Compound  Symmetry  Case  Method  Remark  Result  expt.
AuScSi  P-6m2  -  PET-MAD-S 1.6 (machine-learned potential)  -  average volume per atom 17.7 Å³ per atom  volume 17.42 Å³/atom (diffraction)
AsSb2Sc4Te  P2/m  Ge replacing As, sublattice concentration 1/4  r2SCAN  -  unit-cell edge length a 7.089 Å; b 4.080 Å; unit-cell parameter c 7.088 Å; ⟨d⟩ from the doped site to its 6 NNs 2.784 Å; volume change per atom 0.226 %  -
LiBa2CuP2  P-6m2  (11-20) surface, 8.6 Å film  WC  doubtful: it includes the strain energy of another functional's geometry  γ_surf 0.84 J/m2  -
famatinite-type Cu3SbSe4  -  Pd replacing Sb, sublattice concentration 1/4  r2SCAN  -  ΔE_sub 0.33 eV  -
AlFeGa4  I4/mcm  Cd replacing Al, sublattice concentration 1/4  PBEsol  doubtful  ΔE_sub 1.06 eV  -
Ga4Ni3Y2Zn  P-4m2  neutral Ni monovacancy (5-fold site), relative to the pure elements, supercell of 30 atoms  PBEsol  -  E_form 1.01 eV  -
AuBaGaZn2  I4mm  neutral Au monovacancy, 25 atoms/cell  r2SCAN  -  average outward breathing displacement of the defect's nearest neighbours 0.278 Å; maximum host-atom displacement 0.288 Å  -
B2Nb  P-3m1  Bi replacing Nb, sublattice concentration 1/18  optB86b-vdW  -  average DOS within approximately ±0.4 eV of the Fermi level 0.349 states/eV per atom  -
Hf6RuAl2  P-62m  neutral Ru-on-Hf antisite (13-fold site), 27-atom cell  r2SCAN  -  average outward breathing displacement of the defect's nearest neighbours -0.030 Å; maximum host-atom displacement 0.099 Å  -
Mg7Zn  P3m1  neutral Zn monovacancy, 72 atoms/cell  r2SCAN  -  average DOS within approximately ±0.4 eV of the Fermi level 0.328 states/eV per atom  -
AuPdSn (110)  I4mm  7.5 Å thick layer  PBEsol  -  E_vac − EF 4.59 eV  -
ScFeSi  P4/nmm  (100) surface, 5.8 Å film  HSE12s  -  E_vac − EF 3.92 eV  -
AlCu4Ni2  R3m  -  PBEsol  -  enthalpy of formation -0.04 eV/atom  -
MoCuAl2  Cmmm  neutral Al-on-Mo antisite, 32-atom cell  r2SCAN  -  average outward breathing displacement of the defect's nearest neighbours 0.004 Å; maximum host-atom displacement 0.113 Å  -
Cu4P2Y (001)  P42/mnm  7.5 Å thick layer  PBEsol  -  E_vac − EF 4.00 eV  -
Cu2Ga5InP4S4  I-42m  -  PET-OMAD-S (machine-learned potential)  -  average volume per atom 19.8 Å³ per atom  -
AgCu2Mg3 (110)  P4/mmm  6.6 Å thick layer  r2SCAN+SOC  doubtful  average DOS within approximately ±0.2 eV of the Fermi level 0.462 states/eV per atom  -
TiNiAl2  P3m1  (11-20) surface, 8.4 Å film  r2SCAN  -  average DOS within approximately ±0.2 eV of the Fermi level 0.720 states/eV per atom  -
GaMg14Zn  P-6m2  neutral Mg monovacancy (next to 1 Ga, 10 Mg and 1 Zn), relative to the pure elements, supercell of 48 atoms  HSE06  doubtful: it includes the strain energy of another functional's geometry  E_form 0.57 eV  -
MoTa4W3  Pmmm  neutral W monovacancy (site 2 of 2), relative to the pure elements, supercell of 32 atoms  rev-vdW-DF2  doubtful: it includes the strain energy of another functional's geometry  E_form 3.38 eV  -
AlCs6Sb3  P21/m  -  HSE06  -  calculated largest Eg near the Fermi energy 1.102 eV; calculated HOMO-LUMO gap 1.102 eV  -
YPt5Pd2  Pbam  Li substituting for Pd, 1 in 8  r2SCAN  -  ΔE_sub -0.97 eV  -
BeC2Mg3  Pn-3m  -  PBEsol  -  enthalpy of formation 0.36 eV/atom  -
Cl6Cs2Pb (10-10)  P-3m1  6.3 Å thick layer  HSE06  -  mean nearest-neighbor separation 2.758 Å; film thickness measured between the outermost atomic centers 3.821 Å; shortest interatomic distance 2.500 Å  -